{"compound": "monoclinic InSe", "space_group": "C2/m", "system": "sheet, 1 layer", "experimental value": "InSe (layered, R3m): optical gap 1.73 eV (few layers, 3 layers, 8 K, photoluminescence)", "method": "HSE", "computed electronic band gap [eV]": 2.5}
{"compound": "Na3LiH4", "space_group": "Pm-3m", "method": "HSE", "computed electronic band gap [eV]": 4.6}